Calculated properties

Calculations on ZrTaGa4Al6 [I-42m] with rSCAN (remark: doubtful: it includes the strain energy of another functional's geometry) yield a ΔHf of -0.20 eV per atom.

Calculations on molybdenum trisulphide [No. 74] with PBEsol yield a ΔHf of -0.37 eV per atom. In the lab, MoS3 (phase not stated) shows a formation enthalpy of -257.3 kJ/mol, or -0.6667 eV/atom (298 K).

Calculations on Rh2Mo [No. 71] with HSE06 yield a ΔHf of -0.22 eV per atom.

With WC, we obtain for TlCdCsF4 [No. 107] a ΔHf of -2.16 eV per atom.

With HSE06, we obtain for MgTl2SiS4 [No. 121] a ΔHf of -0.85 eV per atom.

Calculations on Hg2ZnCdSeTe3 [No. 8] with N12 yield a ΔHf of -0.28 eV per atom.

With r2SCAN, we obtain for BiZrY [No. 129] a ΔHf of -0.71 eV per atom.

With r2SCAN, we obtain for CuPt2Si [No. 123] a ΔHf of -0.36 eV per atom.

Calculations on InAuHf [No. 129] with rSCAN (remark: doubtful: it includes the strain energy of another functional's geometry) yield a ΔHf of -0.36 eV per atom.

With r2SCAN, we obtain for Zn2NbTa [No. 123] a ΔHf of -0.07 eV per atom.

With r2SCAN, we obtain for In5PAs4 [No. 119] a ΔHf of -0.38 eV per atom.

Calculations on NbZrAs2 [No. 186] with r2SCAN yield a ΔHf of -0.93 eV per atom.

With r²SCAN+SOC, we obtain for Ru2NbTi [No. 63] (remark: doubtful: it includes the strain energy of another functional's geometry) a ΔHf of -0.53 eV per atom.

With LDA, we obtain for CuW2 [No. 69] a ΔHf of 0.25 eV per atom.

Calculations on Al3CuCa3Ge2 [No. 189] with AM05 yield a ΔHf of -0.46 eV per atom.

Calculations on AuPtAg2Ba [No. 107] with r2SCAN yield a ΔHf of -0.41 eV per atom.

With r2SCAN, we obtain for LuRb2SbTe4 [No. 10] a ΔHf of -1.09 eV per atom.

Calculations on Au3Na2KAs2 [No. 166] with PBEsol+D3 yield a ΔHf of -0.32 eV per atom.

Calculations on BiCaS2Cl [No. 12] with PBEsol yield a ΔHf of -1.36 eV per atom.

With r2SCAN, we obtain for AgY2Cd [No. 225] a ΔHf of -0.37 eV per atom.

With PET-OMat-S (machine-learned potential), we obtain for CaLaTeSe [R3m] a ΔHf of -1.77 eV per atom.

With SCAN, we obtain for Cr2Ga [I4/mmm] (remark: doubtful: it includes the strain energy of another functional's geometry) a ΔHf of -0.08 eV per atom.

With rev-vdW-DF2, we obtain for La4N2Se3 [No. 15] (remark: doubtful: it includes the strain energy of another functional's geometry) a ΔHf of -1.95 eV per atom.

Calculations on CaBaSeS [No. 1] with SevenNet-l3i5 (machine-learned potential) yield a ΔHf of -2.05 eV per atom.

With rev-vdW-DF2, we obtain for Ti2CoH2 [I4/mmm] a ΔHf of -0.44 eV per atom.

With r2SCAN, we obtain for Ba2SbO6 [No. 225] a ΔHf of -1.68 eV per atom.

Calculations on NaSr2RbCl6 [R3] with TPSS (remark: doubtful: it includes the strain energy of another functional's geometry) yield a ΔHf of -2.29 eV per atom.

Calculations on MoCu3 [Pmmn] with AM05 (remark: doubtful: it includes the strain energy of another functional's geometry) yield a ΔHf of 0.35 eV per atom.

With PBEsol, we obtain for V2CAl [No. 166] a ΔHf of -0.49 eV per atom. In the lab, V2CAl (P63/mmc) shows a formation enthalpy of -188.3 kJ/mol (298 K, from measured equilibrium temperature).

Calculations on Nb2LuLaO8 [No. 82] with r²SCAN+rVV10 yield a ΔHf of -3.45 eV per atom.

Calculations on MgTi2Ir [Fm-3m] with AM05+SOC yield a ΔHf of -0.32 eV per atom.

Calculations on Cu3Ir [No. 139] with PBEsol yield a ΔHf of 0.16 eV per atom.